Task: estimate the GGA-PBEsol result for an ultrathin sheet of BiSbSTe$_2$ (+3% equibiaxial in-plane strain) (remark: without LO-TO splitting).
Answer: ω$_{max}$(Γ) 219 cm⁻¹

Q: What does MACE-MPA-0 (machine-learned potential) give for an ultrathin sheet of NbCoTe$_2$ (niobium cobalt telluride) (-1% equibiaxial in-plane strain) (remark: without LO-TO splitting)?
A: The ω$_{max}$(Γ) is 252 cm⁻¹.

Q: What does r²SCAN give for Th2Ag (I4/mcm) (remark: without LO-TO splitting)?
A: The ω$_{max}$(Γ) is 149 cm⁻¹.

Q: What does GGA-PBEsol give for cubic ReO$_3$ (remark: without LO-TO splitting)?
A: The ω$_{max}$(Γ) is 719 cm⁻¹.

Q: What does PET-OMAD-S+D3(BJ) (machine-learned potential) give for Cd$_3$Bi$_2$S$_2$Cl$_8$ (C2/m, No. 12) (remark: without LO-TO splitting)?
A: The ω$_{max}$(Γ) is 355 cm⁻¹.

Task: estimate the GFN1-xTB (tight binding) result for an ultrathin sheet of MoS$_2$ (molybdenum sulfide) (uniaxial strain of +2% parallel to the shortest primitive vector) (remark: without LO-TO splitting).
Answer: ω$_{max}$(Γ) 405 cm⁻¹

Task: estimate the rigid-ion Morse (force field) result for ZnSnO3 (Cm) (remark: without LO-TO splitting).
Answer: ω$_{max}$(Γ) 828 cm⁻¹

Task: estimate the PET-OMat-S (machine-learned potential) result for ZrBrCl (P4/nmm) (remark: without LO-TO splitting).
Answer: ω$_{max}$(Γ) 224 cm⁻¹

Q: What does GGA-PBEsol give for an ultrathin sheet of ZrTe$_2$ (zirconium telluride) (+1.5% equibiaxial in-plane strain) (remark: without LO-TO splitting)?
A: The ω$_{max}$(Γ) is 213 cm⁻¹.

Task: estimate the GGA-PBE result for zinc blende BAs (remark: without LO-TO splitting).
Answer: ω$_{max}$(Γ) 679 cm⁻¹
In the lab, BAs (F-43m) shows a highest zone-centre phonon of 698 cm⁻¹ (zinc blende, single crystal, 294 K, Raman spectroscopy).

Q: What does GGA-PBE give for ordered PbS$_{0.5}$Se$_{0.5}$ (Pmm2, No. 25) (remark: without LO-TO splitting)?
A: The ω$_{max}$(Γ) is 99 cm⁻¹.

Q: What does MACE-MPA-0 (machine-learned potential) give for Cs2Cd3N2Se (P6/mmm) (remark: without LO-TO splitting)?
A: The ω$_{max}$(Γ) is 726 cm⁻¹.